* Sc3Ir2Ga4 (C2/m): DFT-r2SCAN volume per atom 17.0 Å3/atom
* KCoCl3 (P63/mmc): DFT-r2SCAN volume per atom 24.4 Å3/atom
* NbCu2Ga (P4/mmm): DFT-r2SCAN volume per atom 13.9 Å3/atom
* Ba2As3P3 (Cm): B3PW91 volume per atom 26.7 Å3/atom
* Pb4SnSe4Te (Cm): PET-OMat-S (machine-learned potential) volume per atom 30.6 Å3/atom
* La3Ir3Ga2 (Cmcm): DFT-PBEsol volume per atom 21.5 Å3/atom
* Mg3YSc3 (P63/m): DFT-PBEsol volume per atom 24.3 Å3/atom
* TiCuAg3Al (Amm2): DFT-r2SCAN volume per atom 15.6 Å3/atom
* K3NaAu2As2 (Pm): DFT-r2SCAN volume per atom 27.9 Å3/atom
* Nb2PdPtGe2 (Pmc21): DFT-HSE06 volume per atom 15.8 Å3/atom
* MnCu2Ga3 (P4/mmm): DFT-PBEsol volume per atom 13.0 Å3/atom
* Ti12Sn3Pb (Imm2): DFT-PBEsol volume per atom 17.5 Å3/atom
* Ti2RuNi2Al5 (P4/mmm): MACE-MPA-0 (machine-learned potential) volume per atom 14.1 Å3/atom
* FeCo4 (P-3m1): DFT-PBEsol volume per atom 10.5 Å3/atom
* ScVP2O8 (C2/m): DFT-r2SCAN volume per atom 11.2 Å3/atom
* CsAsS3 (Immm): DFT-r2SCAN volume per atom 32.5 Å3/atom
* Y3CuAg2Al3 (P-62m): DFT-r2SCAN volume per atom 20.5 Å3/atom
* Al4N2PAs (Cm): MACE-MPA-0 (machine-learned potential) volume per atom 15.6 Å3/atom
* Cr5Al (Cmmm): SevenNet-l3i5 (machine-learned potential) volume per atom 12.2 Å3/atom
* Cd2HgTe3 (Cc): DFT-HSE06 volume per atom 35.3 Å3/atom
* ZrFeOs2B2 (Cmmm): MACE-MPA-0 (machine-learned potential) volume per atom 12.2 Å3/atom
* Li3Cu2O4 (C2/m): AM05 (remark: doubtful) volume per atom 9.6 Å3/atom [measured: volume 9.74 Å³/atom (diffraction)]
* AlB2-type zirconium boride (P6/mmm): DFT-r2SCAN volume per atom 10.3 Å3/atom [measured: volume 10.18 Å³/atom (diffraction)]
* Ni10AlGaAs2 (I4/mmm): DFT-PBEsol volume per atom 11.8 Å3/atom
* Hf3TaNb2C6 (C2/m): PET-MAD-S 1.6 (machine-learned potential) volume per atom 11.7 Å3/atom
* W2IrPt (P4/mmm): DFT-PBEsol volume per atom 14.9 Å3/atom
* NiPt (I41/amd): CHGNet 0.3.0 (machine-learned potential) volume per atom 13.4 Å3/atom
* Sc2Ru6B (Fm-3m): PET-MAD-S 1.6 (machine-learned potential) volume per atom 14.2 Å3/atom
* Co2Ni3Al5 (C2/m): MACE-MPA-0 (machine-learned potential) volume per atom 11.9 Å3/atom
* Ti6Ge2Pt (P-62m): DFT-HSE06 volume per atom 16.2 Å3/atom
* La4AgAuSi4 (Cm): DFT-r2SCAN volume per atom 24.4 Å3/atom
* Pd2AuBi (Fm-3m): r²SCAN+SOC volume per atom 18.2 Å3/atom